DFT results

r²SCAN predicts that SrCaMgAl₇ (P4̄m2, #115) (at a pressure of 4 GPa) has a cell volume per atom of 20.8 Å3/atom.

r²SCAN+D3(BJ) predicts that C₁₂H₂₄N₂S₂ (P1̄, #2) (at a pressure of 3 GPa) has a cell volume per atom of 7.5 Å3/atom.

r²SCAN predicts that trirutile MgBi₂O₆ ((001) in-plane biaxial strain of +2%) has a cell volume per atom of 13.1 Å3/atom.

r²SCAN+rVV10 predicts that Hf₂Ru₂SiGe₃ (Amm2, #38) has a cell volume per atom of 15.9 Å3/atom.

rev-vdW-DF2 gives chromium sulfide chloride (CrSCl) (P3m1, #156) (at a pressure of 4 GPa) a cell volume per atom of 17.6 Å3/atom.

r²SCAN gives Ti₂PSb (P6₃/mmc, #194) (ε_[112̄0] = -2%, uniaxial) a cell volume per atom of 17.9 Å3/atom.

r²SCAN gives Co₃Ir₂Si₅ (C2/m, #12) (ε_[100] = +0.8%, uniaxial) a cell volume per atom of 11.9 Å3/atom.

r²SCAN gives TaRuCo₂ (P4/mmm, #123) (ε_[100] = -1.2%, uniaxial) a cell volume per atom of 12.7 Å3/atom.

r²SCAN+D3(BJ)-ATM predicts that CTe2 (P42/mnm) (at 0.5 GPa) has a cell volume per atom of 34.7 Å3/atom.

LDA predicts that AgGaGeSe₄ (I4̄, #82) has a cell volume per atom of 23.4 Å3/atom.

GFN1-xTB (tight binding) gives In₆P₄AsSb (P3m1, #156) ((0001) in-plane biaxial strain of -2%) a cell volume per atom of 27.2 Å3/atom.

GGA-PBEsol predicts that AlGaSSe₂ (Cm, #8) (Cm site ordering, fraction of unlike pairs = 57%) has a cell volume per atom of 23.6 Å3/atom.

In experiments on MnPt3 (Pm-3m), the volume is 14.83 Å³/atom (diffraction). OFR2 predicts that MnPt₃ (P6₃/mmc, #194) has a cell volume per atom of 14.8 Å3/atom.

rMS-RPBEl gives Cr₂CdC (R3m, #160) (remark: doubtful) a cell volume per atom of 12.8 Å3/atom.

rVV10 predicts that C12H18As2O5 (P1) (at 1.5 GPa) has a cell volume per atom of 8.7 Å3/atom.

GGA-PBEsol gives RuNi₂Al₃ (P4/mmm, #123) a cell volume per atom of 12.3 Å3/atom.

HISS predicts that ScRhGe (P6̄2m, #189) has a cell volume per atom of 16.2 Å3/atom.

MACE-MPA-0 (machine-learned potential) gives HfZr₄CN₄ (R3m, #160) (ε_[11̄00] = +0.5%, uniaxial) a cell volume per atom of 12.3 Å3/atom.

GGA-PBEsol predicts that ScMn₂ (Fd3̄m, #227) has a cell volume per atom of 13.4 Å3/atom.

PET-OMat-S (machine-learned potential) predicts that Sn₂GeSi (R3̄m, #166) ((112̄0) in-plane biaxial strain of +1.2%) has a cell volume per atom of 29.4 Å3/atom.

In experiments on unstrained PtS (P42/mmc), the volume is 18.36 Å³/atom (diffraction). GFN1-xTB (tight binding) predicts that tetragonal platinum monosulfide ((001) in-plane biaxial strain of -0.75%) (remark: doubtful: it relaxed to a cell whose proportions differ from the given one's by over 8%) has a cell volume per atom of 18.5 Å3/atom.

AM05 predicts that TiBi2Sb (Cmc21) has a cell volume per atom of 25.1 Å3/atom.

rigid-ion Morse (force field) predicts that BaCaAl₄O₈ (Pm, #6) has a cell volume per atom of 11.1 Å3/atom.

GGA-PBEsol gives PbSn₂Se₃ (Immm, #71) ((001) in-plane biaxial strain of +2.25%) a cell volume per atom of 27.8 Å3/atom.